## Hf2As3S [P4mm]
MACE-MPA-0 (machine-learned potential) results
mean atomic volume: 18.6 A^3/atom

## MgZn3Te4 [P-4m2]
DFT-PBEsol results
mean atomic volume: 29.2 A^3/atom

## Ni<sub>2</sub>CuAl<sub>3</sub> [Cmmm, #65]
DFT-HSE06 results
E<sub>form</sub>: -0.57 eV atom⁻¹

## Rb<sub>3</sub>AuI<sub>2</sub> [Immm, #71]
vdW-DF2 results
E<sub>form</sub>: -1.53 eV atom⁻¹

## fcc Ir [Fm-3m, #225], +1.6% (111) biaxial strain, out-of-plane dimension fixed
r²SCAN+D3(BJ) results
density of states N(E) averaged over approximately E<sub>F</sub> ± 0.2 eV: 0.925 states/eV per atom
average Fermi velocity: 7.829 10⁵ m/s
intraband plasma frequency ω<sub>p</sub> (isotropic average): 10.58 eV
intraband plasma frequency ω<sub>p</sub> (E ∥ ab): 10.59 eV
c-axis unscreened plasma energy: 10.58 eV
(ρλ)_avg over directions: 3.782 10⁻¹⁶ Ω m²
measured: Ir (Fm-3m): product of resistivity and mean free path = 3.8 10⁻¹⁶ Ω m² (film, 295 K, by Fuchs' model, Fuchs-Sondheimer fit of resistivity against thickness)

## ScZr<sub>2</sub>Al [P4/mmm, #123]
rVV10 results
E<sub>form</sub>: -0.27 eV atom⁻¹

## ZrTi2Ni3Si3 [P3m1]
PET-OMat-S (machine-learned potential) results
compression modulus: 159 GPa

## HfZr<sub>2</sub>O<sub>6</sub> [P-31m, #162]
MACE-MPA-0+D3(BJ) (machine-learned potential) results
lowest zone-center optical phonon frequency (negative if imaginary): -37.53 cm-1

## InGa<sub>2</sub>Sb<sub>3</sub> [I-4m2, #119]
BLYP results
theoretical band gap E<sub>g</sub>: 0.00 eV

## Cs<sub>3</sub>Rb<sub>2</sub>CuSb<sub>2</sub> [R-3m, #166]
evGW@r²SCAN results
theoretical E<sub>g</sub>^dir: 2.490 eV

## BaSnS3 [R-3c]
DFT-PBEsol results
theoretical band gap E<sub>g</sub>: 0.37 eV

## AuPS2 [Pm], +2% biaxial strain in the (100) plane, other dimensions held
rev-vdW-DF2 results
lowest zone-center optical phonon frequency (negative if imaginary): 75.64 cm-1